DFT results

CuPt-ordered InAs0.5Sb0.5 (-0.5% biaxial strain in the (10-10) plane) was studied in PBEsol, where its theoretical energy gap equals 0.00 eV. Measurements on InAs0.5Sb0.5 (alloy, zinc blende, F-43m) find a band gap of 0.11 eV (film, 5 K, magneto-infrared transmission). Within LDA, GaGeSbTe4 in #119 (on the lattice of ScGeSbTe4) is found to have a theoretical energy gap of 0.00 eV. Within LDA, RhNiCu in #107 (remark: doubtful) is found to have a volume of 11.5 A^3/atom. HfTe2 in #164 (at 2 GPa) was studied in PBE+D3(BJ), where its volume equals 27.0 A^3/atom. Within PBEsol, FeB in Pnma (+2.4% uniaxial strain along [010], other dimensions held) is found to have a near-Fermi-level density of states (DOS, window half-width ≈ 0.2 eV) of 0.831 states/eV per atom, a spin polarization near the Fermi level of -77.96 %, a largest local spin magnetic moment μ_spin of 1.165 Bohr magnetons and a tension-positive uniaxial stress of 10.06 GPa. Experiment gives unstrained FeB (Pnma) an ordered moment of 1.1 μB (for Fe, 4 K, magnetisation). Within PBE+U, AgMnW2O8 in #15 is found to have a volume of 12.5 A^3/atom. Within MACE-MPA-0 (machine-learned potential), Pb3Mo2O7 in #139 is found to have a frequency of the lowest Γ-point optical mode (negative values denote imaginary frequencies) of -81.92 cm-1. HfGeO4 in #14 was studied in HSEsol, where its theoretical energy gap equals 4.00 eV. Within r²SCAN+D3(BJ), CuZnSSe in #156 is found to have a theoretical energy gap of 0.00 eV. KBa4Sb3O in #140 (-1.5% biaxial strain in the (010) plane) was studied in r2SCAN, where its strain energy per atom equals 2.873 meV atom⁻¹ and its average in-plane normal stress (+ tensile, − compressive) equals -0.857 GPa. Within PBEsol, dhcp Al (at 6 GPa) is found to have a theoretical energy gap of 0.00 eV. In experiments on Al (Fm-3m) at ambient pressure, the band gap is 0 eV (a metal, no gap). Within PBE, WCrSb2 in #187 (remark: not the ground state) is found to have a net magnetic moment μ of 0.68 Bohr magnetons per atom. Within PBE+D3(BJ), VTaSe4 in P-6m2 (-1% biaxial strain in the (0001) plane) is found to have a volume of 20.1 A^3/atom. Within rev-vdW-DF2, SnMoSe4 in #187 (-3% biaxial strain in the (0001) plane) is found to have a volume of 22.6 A^3/atom. Within PBE, HfV2O6 in C222 (-2% biaxial strain in the (100) plane) is found to have a volume of 20.4 A^3/atom. AuCdSn2 in P-6m2 (P-6m2 order with 75% unlike pairs) was studied in PET-OMAD-S (machine-learned potential), where its volume equals 24.3 A^3/atom. YSc2Al3N6 in #12 (+1% biaxial strain in the (001) plane) was studied in PBEsol, where its frequency of the lowest Γ-point optical mode (negative values denote imaginary frequencies) equals -140.7 cm-1, its mean electronic dielectric constant ε∞ equals 8.081 and its polarization-averaged long-wavelength refractive index equals 2.843. Within PBE, CdV2O6 in #12 (remark: doubtful) is found to have an orientationally averaged effective hole mass (harmonic average) of 2.577 mₑ. wurtzite InN in P63mc was studied in optB88-vdW (remark: doubtful), where its elastic stiffness coefficient c44 equals 45.03 GPa, its νH equals 0.318, its Vickers hardness HV from an empirical formula equals 7.765 GPa, its speed of sound (longitudinal, polycrystalline) equals 5.368 km/s, its aggregate shear-wave velocity VS equals 2.772 km/s and its θD from elastic constants equals 366.8 K. In the lab, it shows a Vickers hardness of 11.2 GPa and a Debye temperature of 660 K (298 K). In the lab, InN (P63mc) shows a C44 of 55 GPa (film, grazing-incidence inelastic x-ray scattering). cinnabar-type HgTe was studied in PBEsol, where its volume equals 29.8 A^3/atom. Experiment gives HgTe (F-43m) a volume of 33.50 Å³/atom (diffraction). HfPt2Te6 in C2/m was studied in PBE+D3(BJ), where its average distance from the Te site to its 3 nearest neighbors equals 2.767 Å. NaIO2F2 in #63 (+1.2% biaxial strain in the (010) plane) was studied in PBEsol, where its maximum first-shell bond length around sodium equals 2.383 Å and its strain perpendicular to the (010) plane equals -0.344 %. Within PET-MAD-S 1.6 (machine-learned potential), Ti2MoNbRu4 in #47 is found to have a frequency of the lowest Γ-point optical mode (negative values denote imaginary frequencies) of -47.58 cm-1. Within r2SCAN, TaNbAsP in Imm2 (+1.5% biaxial strain in the (001) plane) is found to have a unit-cell parameter a of 3.427 Å, a b of 3.454 Å, a unit cell dimension c of 11.45 Å, a theoretical density of 9.306 g/cm^3, a mean distance to the closest neighbouring atom of 2.570 Å and a shortest center-to-vertex distance in the Nb coordination polyhedron of 2.592 Å.